Calculated properties

We ran DFT (LDA) on Hf5Fe4Ga [P4/mmm] and found that its calculated bandgap is 0.00 eV.
We ran SevenNet-0 (machine-learned potential) on LiBi3O8 [#12] and found that its formation energy per atom is -0.78 eV atom⁻¹.
We ran MACE-MPA-0 (machine-learned potential) on Ta4CrFe3 [#139] and found that its formation energy per atom is -0.16 eV atom⁻¹.
When Mn4Fe2PbSn [P-4m2] is calculated with OFR2 (remark: not the ground state; doubtful: the cells may be in different spin or electronic states, so their differences needn't come from the stated change), the net magnetization is 1.95 μB/atom.
When MgCdGe [#216] (+1.5% uniaxial strain parallel to [111]) is calculated with WC, the calculated bandgap is 0.00 eV.
We ran DFT-PBEsol on La4Ag2CdGa [R-3m] and found that its calculated bandgap is 0.00 eV.
We ran GFN1-xTB (tight binding) on 3C-carborundum [#216] (ε_biax = -1% in the (111) plane) and found that its volume per atom is 11.1 Å^3/atom. When unstrained SiC (F-43m) is measured, the volume is 10.35 Å³/atom (diffraction).
When Zr3Ru2Pt [#123] (ε_biax = +2% in the (001) plane) is calculated with PET-OMat-S (machine-learned potential), the volume per atom is 18.2 Å^3/atom.
When güggenite (MgCu2O3) is calculated with MACE-MPA-0 (machine-learned potential), the volume per atom is 10.4 Å^3/atom. When it is measured, the volume is 9.94 Å³/atom (diffraction).
We ran DFT-PBEsol on TiNi6Al [#25] and found that its reflectivity at 589 nm is 60.99 %, its index of refraction n for 589 nm light is 3.482, its extinction coefficient κ (λ = 589 nm) is 3.952, its index of refraction n for 193 nm light is 1.345 and its extinction coefficient κ (λ = 193 nm) is 1.938.
When Ti3Si4 [#12] is calculated with DFT-r2SCAN, the mean first-shell distance at the Ti site is 2.757 Å.
We ran DFT-PBEsol on boron antimonide [#136] and found that its harmonic mean of the directional hole effective masses is 0.280 m_0.
We ran DFT (LDA) on cobalt metal [#225] and found that its volume per atom is 10.1 Å^3/atom. When Co (Fm-3m) is measured, the volume is 11.13 Å³/atom (diffraction).
When CsIO3 [R3m] (-1.6% biaxial strain in the (0001) plane) is calculated with PET-OMat-S (machine-learned potential), the frequency of the lowest Γ-point optical mode (negative values denote imaginary frequencies) is 66.89 cm-1.
We ran Stillinger-Weber (force field) on ordered ZnSe0.2Te0.8 [#119] (remark: without LO-TO splitting) and found that its top zone-centre optical mode is 304 cm-1.
We ran r2SCAN+rVV10 on Ge2TeSe6 [#12] and found that its average of the 6 shortest interatomic distances from the Ge site is 2.580 Å.
When Ga2Sb2NP3 [P3m1] is calculated with WC (remark: doubtful: it includes the strain energy of another functional's geometry), the formation energy per atom is 0.11 eV atom⁻¹.
We ran EAM (force field) on FeCo3Au3 [#8] (+3% uniaxial strain parallel to [100]) and found that its energy relative to the unstrained structure is 1.608 meV atom⁻¹ and its uniaxial stress (tension positive) is 1.390 GPa.
We ran DFT-HSE06 on In3AlNAs3 [#156] ((0001) biaxial strain, ε_∥ = +2.4%, ε_⊥ = 0) and found that its energy relative to the unstrained structure is 13.45 meV atom⁻¹ and its average in-plane stress (tensile positive) is 3.625 GPa.
When Ti3Ru2Cu [#123] is calculated with DFT (LDA), the N(E) within ~0.4 eV of E_F is 0.700 states/eV per atom.
We ran vdW-DF3-opt2 on Li5PO [P4/mmm] and found that its harmonic mean of the directional hole effective masses is 0.392 m_0.
When Sr2MgIn3 [#8] is calculated with DFT-r2SCAN, the lattice parameter along the a axis is 11.84 Å, the unit-cell parameter b is 5.046 Å, the c-axis lattice parameter is 8.193 Å, the ρ_calc is 5.004 g/cm^3, the avg. NN distance r_NN is 3.123 Å and the conventional unit-cell parameter β is 132.5 deg.
We ran r2SCAN+SOC on TaWNb2Si4Sb4 [#107] and found that its N(E) within ~0.4 eV of E_F is 0.270 states/eV per atom.
When Ir2InB [#63] is calculated with vdW-DF-C09, the N(E) within ~0.2 eV of E_F is 0.302 states/eV per atom.